DFT results

La2TiScO6 (P4/mmm)
functional: MACE-MPA-0 (machine-learned potential)
average volume per atom: 13 Å³/atom

Sc4AsN3 (Cm)
functional: LDA
average volume per atom: 16 Å³/atom

KIr4O8 (I4/m), +2% uniaxial strain along [001]
functional: PBE
cell parameter a: 10.02 angstrom
length of lattice vector c: 3.277 angstrom
density: 9.450 g/cm3
mean nearest-neighbour (NN) spacing: 2.078 angstrom
shortest bond length from Ir to its first coordination sphere: 1.970 angstrom
first-shell Ir bond distance (max.): 2.093 angstrom
experiment: unstrained KIr4O8 (I4/m): a = 10.049, c = 3.15 Å (110 K, diffraction)

ZrVSiGe (Pmm2), +2.4% (001) biaxial strain
functional: PBEsol
cell parameter a: 3.580 angstrom
lattice constant b: 4.021 angstrom
length of lattice vector c: 4.491 angstrom
density: 6.238 g/cm3
mean nearest-neighbour (NN) spacing: 2.688 angstrom
first-shell Ge bond distance (max.): 2.864 angstrom

SrPbHf2O6 (P4/mmm)
functional: LDA
remark: doubtful: it includes the strain energy of another functional's geometry
formation enthalpy: -3.2 eV per atom

CdZn2S3 (P3m1), -2.4% uniaxial strain along [1-100]
functional: RPBE
effective mass of electrons: 0.17 mₑ

MnCl3 (manganese chloride) (P3212)
functional: rVV10
remark: not the ground state
minimum optical phonon frequency ω_min at the Γ point (imaginary modes negative): 13.95 cm⁻¹

ordered ZrS1.5Se0.5, isolated sheet
functional: PBEsol
mean nearest-neighbour (NN) spacing: 2.562 angstrom
separation of the outermost nuclei along the surface normal: 3.065 angstrom
cell parameter a: 3.657 angstrom
lattice constant b: 6.332 angstrom
mean bond length between the Zr site and its 6 nearest neighbours: 2.580 angstrom